Simulation summary

With SevenNet-0+D3(BJ) (machine-learned potential), we obtain for RbKBi2O4 (No. 5) a volume of 20 Å³ per atom. With PBE, we obtain for ordered In0.5Ga0.5P (No. 156) a volume of 24 Å³ per atom. Calculations on Hf2WMo3N6 (No. 156) (at 2 GPa) with r2SCAN yield a volume of 11 Å³ per atom. Calculations on Sc2SnSiO7 (Cm) with PBE yield a volume of 13 Å³ per atom. Calculations on Ge5Sn (No. 10) with SevenNet-l3i5 (machine-learned potential) yield a volume of 26 Å³ per atom. Calculations on zinc-blende cadmium(II) telluride (No. 216) with CHGNet 0.3.0 (machine-learned potential) yield a volume of 36 Å³ per atom. Experiment gives CdTe (F-43m) a volume of 34.01 Å³/atom (diffraction). With revPBE, we obtain for 3C-carborundum (+1.5% biaxial strain in the (001) plane) a volume of 11 Å³ per atom. As measured, unstrained SiC (F-43m) has a volume of 10.35 Å³/atom (diffraction). Calculations on ordered Ge0.5Si0.5O2 (No. 82) (+0.75% biaxial strain in the (110) plane) with PET-OMat-S (machine-learned potential) yield a volume of 16 Å³ per atom. With PBEsol, we obtain for ordered Ta0.6Nb0.4C (No. 166) a volume of 11 Å³ per atom. Calculations on L10 NiFe (+0.5% biaxial strain in the (001) plane) with EAM (force field) yield a volume of 11 Å³ per atom. Experiment gives unstrained NiFe (P4/mmm) a volume of 11.49 Å³/atom (diffraction). Calculations on SrMgAgN (No. 216) with PET-OMat-S (machine-learned potential) yield a volume of 20 Å³ per atom. Calculations on CdZrO2Br2 (No. 99) with PBE+rVV10L yield a volume of 20 Å³ per atom. With PBE, we obtain for TaNb6C7 (No. 166) (+3% uniaxial strain along [11-20]) a volume of 11 Å³ per atom. Calculations on CoRuAl2 (Fm-3m) with PBE yield a volume of 13 Å³ per atom. With PBE, we obtain for Na3H6TaO7 (R3) (+1.6% biaxial strain in the (0001) plane) a volume of 11 Å³ per atom. Calculations on InNbP2I2 (No. 10) (at 4.5 GPa) with PBE+D3(BJ) yield a volume of 23 Å³ per atom. With PBEsol, we obtain for GeSi9 (Imm2) a volume of 20 Å³ per atom. With PBEsol, we obtain for perovskite-type Sc3InB (at 12 GPa) a volume of 18 Å³ per atom. In the lab, Sc3InB (Pm-3m) at ambient pressure shows a volume of 18.96 Å³/atom (diffraction). Calculations on ZrAg2 (No. 139) with PET-OMAD-S (machine-learned potential) yield a volume of 18 Å³ per atom. With PBE, we obtain for Al7As4Sb3 (No. 160) a volume of 26 Å³ per atom. Calculations on CdMnSe2 (No. 6) with PET-OMat-S (machine-learned potential) yield a volume of 28 Å³ per atom. Calculations on HfSi2O6 (No. 5) with PBE yield a volume of 16 Å³ per atom. With LDA, we obtain for AuCuNiSn (No. 31) a volume of 14 Å³ per atom. Calculations on Y3In2GaN6 (No. 99) with PBE yield a volume of 14 Å³ per atom. Calculations on Zr2SnO3 (No. 187) with PBE (remark: doubtful: it relaxed to a cell whose proportions differ from the given one's by over 8%) yield a volume of 17 Å³ per atom. With r2SCAN, we obtain for Zn6SnO8 (No. 225) a volume of 11 Å³ per atom. Calculations on Cd4SnSiO8 (No. 216) with r2SCAN yield a volume of 13 Å³ per atom. With PBE, we obtain for W2TeO9 (No. 74) (Imma order with 67% unlike pairs) a volume of 15 Å³ per atom. Calculations on HfTi7Si7Ge (No. 6) with PET-OMat-S (machine-learned potential) yield a volume of 15 Å³ per atom. Calculations on KInOSe (No. 25) (+2.4% uniaxial strain along [100]) with MACE-MPA-0 (machine-learned potential) yield a volume of 27 Å³ per atom. Calculations on In2GaSbAs2 (No. 156) (+0.8% uniaxial strain along [0001]) with SevenNet-0 (machine-learned potential) yield a volume of 30 Å³ per atom. With PBEsol+D3, we obtain for 3R-copper indium oxide (+0.8% biaxial strain in the (11-20) plane) a volume of 14 Å³ per atom. In experiments on unstrained CuInO2 (R-3m), the volume is 13.60 Å³/atom (diffraction).